DFT results

Task: estimate the r2SCAN+U result for UTaO5 [C2/c].
Answer: largest atom-resolved magnetic moment 0.84 Bohr magnetons, μ_0M_s 0.00 T and ferromagnetic stabilization energy relative to the lowest competing magnetic order -2 meV per magnetic atom

Task: estimate the BEEF-vdW result for La2LuZr4S10 [C2/m] (compare: mixture).
Answer: formation energy calculated with the BEEF-vdW functional -1.862 eV per atom, Bayesian error estimate for the energy of formation (BEEF-vdW) 0.152 eV per atom, ensemble error estimate for the energy with respect to the mixture of competing phases 14 meV per atom and ensemble probability of stability against decomposition into its competing phases 2 %

Q: What does r²SCAN give for Hf26O49Se3 [P1]?
A: The largest {hkl} Wulff area fraction is 77 %.

Task: estimate the r²SCAN result for Hf2TaWC4 [P6_3/mmc].
Answer: bulk modulus B 307 GPa

Task: estimate the LAK result for Sr32Mg16AlP31 [Cm].
Answer: mean atomic volume 27.4 Å³/atom

Q: What does r²SCAN give for SrHf(BO3)2 [R-3]?
A: The density is 5.26 g/cm3, the formation energy ΔEcp relative to the most competing phases is -18 meV per atom and the energy of cohesion is 6.95 eV per atom.

Q: What does r²SCAN give for GaAl2GeSiAs3 [R3m]?
A: The Young modulus is 120 GPa.

Task: estimate the r2SCAN+rVV10 result for CdSe [P63/mmc].
Answer: mean atomic volume 27.1 Å³/atom
In experiments on CdSe (P63mc), the volume is 28.05 Å³/atom (diffraction).